Calculated properties

compound  symmetry  case  functional  remark  result  expt.
TiCrMnAl  F-43m  (110) surface, d_slab = 4.2 Å  optB86b-vdW+SOC  doubtful: it includes the strain energy of another functional's geometry  γ_surf 2.42 J/m^2  -
RbKAu2S2  Amm2  Ag substituting for Au, 12.5% Ag  vdW-DF3-opt1  -  theoretical width of the largest electronic gap close to E_F 1.901 eV; theoretical gap between the highest occupied and lowest unoccupied levels 1.901 eV  -
Sc2SbBi  R-3m  neutral Sc vacancy, 28-atom cell, from the pure elements  r²SCAN+SOC  -  formation energy 3.35 eV  -
VW2Ge3Si3  I4mm  -  vdW-DF-cx  -  DOS within ~0.2 eV of E_F 0.306 states/eV per atom  -
Fe3Pt  R-3m  -  PET-OMat-S (machine-learned potential)  -  mean atomic volume 13.1 Å³/atom  Fe3Pt (Pm-3m): volume = 12.97 Å³/atom (diffraction)
MgTiCu4  F-43m  neutral vacant Cu site, 24-atom supercell, elemental reference states  GGA-PBEsol  -  formation energy 1.43 eV  -
LiNbO3-type ZnSnO3  R3c  B-for-Zn substitution, 1 out of 8  r²SCAN+rVV10  -  substitutional energy 0.51 eV  -
Sn5S6  C2/m  (110) surface, d_slab = 11.8 Å  HSE  doubtful: the cells may differ in a second way, such as a distortion that only some of them made, so their differences needn't come from the stated change  γ_surf 0.02 J/m^2  -
Ta2NbWSi8  P2/m  neutral Nb-on-Ta antisite (site 2 of 2), 24-atom supercell, elemental reference states  GGA-PBEsol  -  formation energy -0.16 eV  -
CdAl4AsP3S  Pm  -  GGA-PBEsol  -  mean atomic volume 21.6 Å³/atom  -
Sc3Ni3Li2ZnAl3  Imm2  -  optB88-vdW  doubtful: it includes the strain energy of another functional's geometry  E_form -0.50 eV per atom  -
Y2ZrZn3  P-3m1  neutral Zr-on-Zn antisite (8-fold site), 36-atom cell, from the pure elements  MACE-MPA-0 (machine-learned potential)  doubtful  formation energy 1.45 eV  -
La3RhSe2  I4/mmm  (001) surface, d_slab = 8.9 Å  r²SCAN  -  γ_surf 0.40 J/m^2  -
A15 Nb3Al  Pm-3n  -  r²SCAN  -  cell length a 5.184 Å  a = 5.182 Å (polycrystal, X-ray diffraction)
Ge7Si3  I-4m2  neutral vacant Ge site (site 3 of 4), 50-site supercell  HSE  -  theoretical gap between the highest occupied and lowest unoccupied levels 0.000 eV  -
Hf3MoC2Si2  P3m1  neutral vacant Hf site (site 3 of 3), 32-site supercell  HSE  -  DOS within ~0.4 eV of E_F 0.318 states/eV per atom  -
SrBiO3  -  thin (11-20)-oriented layer, ca. 12 Å thick, in the ordered crystal's own setting, outermost O sites occupied by Se  MS-B86bl  -  ionization energy 6.05 eV  -
Mn4AuC2As  P-6m2  Fe-for-Mn substitution (site 1 of 2), 1 out of 16  PBEsol+DMFT  -  largest persistent d-electron local moment in the paramagnet 2.528 μB; largest instantaneous d-shell magnetic moment 2.951 μB  -
CaMnIrGe2  I-4m2  (100) surface, d_slab = 6.0 Å  GGA-PBEsol  -  magnetic moment per atom 0.63 μ_B/atom  -
SrTiSn3  P6_3/mmc  (11-20) surface, d_slab = 10.4 Å  r²SCAN  -  average nearest-neighbor distance ⟨d_NN⟩ 2.924 Å; extent of the slab's atomic coordinates along the surface normal 9.954 Å; minimum atomic pair distance r_min 2.709 Å  -
CaRh2Si2  I4/mmm  -  PBEsol+DMFT  -  largest persistent d-electron local moment in the paramagnet 0.033 μB; largest instantaneous d-shell magnetic moment 1.140 μB  -
MnFeSnF6  C2  -  HSE  -  magnetic moment per atom 1.00 μ_B/atom  -
Ba2ZnBi2  C2/c  Hg-for-Zn substitution, 1 out of 6  HSE  -  substitutional energy 0.24 eV  -
WTiO4  P2_1  (001) surface, d_slab = 5.1 Å  GGA-PBEsol  -  WF 5.87 eV  -